Simulation summary

| Crystal | Space group | Functional | Remark | Theoretical electronic band gap [eV] | experiment |
|---|---|---|---|---|---|
| Li3Sc(BO3)2 | P-3 | GW (G₀W₀@r2SCAN) | - | 8.53 | - |
| Ti4Nd2O11 | #15 | HSE06 hybrid DFT | 4f levels left out | 4.89 | - |
| Cu3KS2 | #164 | DD-r2SCANH with spin-orbit coupling | - | 2.54 | Cu3KS2 (C2/m): band gap = 1.46 eV (powder, UV-vis absorption) |
| HfKCsO3 | #9 | HSE06 hybrid DFT | - | 5.27 | - |